With AM05, we obtain for SnMn3 [P63/mmc, hexagonal] a D(E) averaged from about 0.4 eV below to about 0.4 eV above EF of 1.329 states/eV per atom, a degree of spin polarisation around EF of 31.58 % and a highest spin moment of any atom of 1.638 Bohr magnetons. In the lab, it shows an ordered moment of 3 μB (for Mn, by neutron diffraction).

Calculations on a tin atom occupying a gallium lattice site (site 5 of 5) in AlGa5N3As3 [P3m1, trigonal] (substitution level 1/15) with hybrid DFT (HSE06) yield a D(E) averaged from about 0.4 eV below to about 0.4 eV above EF of 0.063 states/eV per atom.